[LDA] W-Mo compound W2Mo [Cmme, orthorhombic], (110)-oriented surface, film 6.4 angstroms in thickness: E_vac − EF = 4.6 eV
[r2SCAN+rVV10] Ge2Bi2Se5 [P-3m1, trigonal], free-standing 2D crystal, layer count 1: ionization potential = 5.6 eV
[GGA-PBE] platinum cobalt oxide (PtCoO2) [R-3m, rhombohedral]: lattice constant a = 2.853 angstrom, cell parameter along the c axis = 17.93 angstrom; vs lab value: a = 2.82, c = 17.8 Å (delafossite)
[HSEsol] TaNbV2O10 [Pm], N substituting for O (site 10 of 10), 10% N (remark: doubtful): net μ_spin per cell = 1 μ_B, largest atomic spin magnetic moment = 0.779 μ_B
[r²SCAN] marcasite-type nickel diantimonide: lattice constant a = 5.212 angstrom, unit-cell parameter b = 6.309 angstrom, cell parameter along the c axis = 3.855 angstrom; vs lab value: a = 5.182, b = 6.317, c = 3.84 Å (diffraction, on the paper's own axes)
[GGA-PBE] gadolinium scandium indium oxide (GdSc4In3O12) [P3m1, trigonal]: largest atomic spin magnetic moment = 6.716 μ_B
[GGA-PBEsol] α-tantalum hemicarbide [P-3m1, trigonal], (11-20)-oriented surface, film 4.6 angstroms in thickness: density of states N(E) averaged over approximately EF ± 0.2 eV = 0.790 states/eV per atom
[r2SCAN+rVV10] Pt2STe2Se [P3m1, trigonal], I_S center, substitution level 1/4: density of states N(E) averaged over approximately EF ± 0.4 eV = 0.320 states/eV per atom
[HSE06@PBE] Ge4Si [C2/m, monoclinic]: calculated band gap = 0.9 eV; vs lab value: Ge0.8Si0.2 (alloy, Fd-3m): band gap 0.86 eV (single crystal)
[MACE-MPA-0 (machine-learned potential)] cadmium scandium oxide (CdSc2O4) [R3m, rhombohedral]: mean atomic volume = 14 Å³/atom
[LDA] Ba2CdAs2 [Cmc21] (remark: doubtful: it includes the strain energy of another functional's geometry): ΔHf = -1.0 eV per atom
[r²SCAN] tin hafnium germanide (SnHfGe2) [R3m, rhombohedral], (11-20)-oriented surface, film 13.0 angstroms in thickness (remark: doubtful: it includes the strain energy of another functional's geometry): specific surface energy = -0.2 J/m2
[GGA-PBEsol] boron nitride [P-6m2, hexagonal], neutral H_i center, 36-atom simulation cell (remark: doubtful: the moment doesn't fit the electron count, so bands are partly filled on this k-mesh): net μ_spin per cell = 0.875 μ_B, largest atomic spin magnetic moment = 0.032 μ_B
[r²SCAN] Al2SbP [R3m, rhombohedral], (11-20)-oriented surface, film 4.1 angstroms in thickness (remark: doubtful: it includes the strain energy of another functional's geometry): specific surface energy = 0.6 J/m2
[r²SCAN] Li-Zn compound LiZn3 [P6_3/mmc, hexagonal], Ag_Zn center, dopant: Ag, 5.56%: lattice constant a = 5.452 angstrom, cell parameter along the c axis = 4.336 angstrom, average nearest-neighbor distance at the 12-coordinate dopant site = 2.722 angstrom, per-atom volume change ΔV/V0 = 1.264 %
[PBE+D3(BJ)] hexagonal close-packed magnesium, (0001)-oriented surface, film 10.3 angstroms in thickness: calculated band gap = 0.0 eV; vs lab value: bulk Mg (P63/mmc): band gap 0 eV (a metal, no gap)
[r²SCAN] GaAl4As3Sb2 [R3m, rhombohedral]: hole effective mass mh* harmonically averaged over directions = 0.204 mₑ
[GGA-PBEsol] quartz (silica) [P3_221, trigonal], Ga_Si center, dopant: Ga, 11.1%: net μ_spin per cell = 1 μ_B, largest atomic spin magnetic moment = 0.144 μ_B
[SCAN] hafnium titanium chromium nitride (Hf5TiCr2N8) [I4/mmm, tetragonal]: magnetic moment per atom = 0.2 μB/atom
[GGA-PBEsol] chalcopyrite copper aluminum diselenide, Si_Al center, substitution level 1/8 (remark: doubtful: it includes the strain energy of another functional's geometry): substitutional energy = 2.3 eV
[SevenNet-l3i5 (machine-learned potential)] SnSi3C4 [P-43m], neutral Si-on-C antisite, 64-atom cell, from the pure elements: ΔEf = 1.9 eV
[LDA] Ti [P6/mmm]: mean atomic volume = 16 Å³/atom; vs lab value: Ti (P63/mmc): volume 17.66 Å³/atom (diffraction)
[GGA-PBEsol] half-Heusler lithium zinc nitride, Mg_Li center, substitution level 1/16: substitutional energy = 1.3 eV
[LDA] Sn3GeS4Se4 [P3m1, trigonal], free-standing 2D crystal, 2L (remark: doubtful): ionization potential = 6.4 eV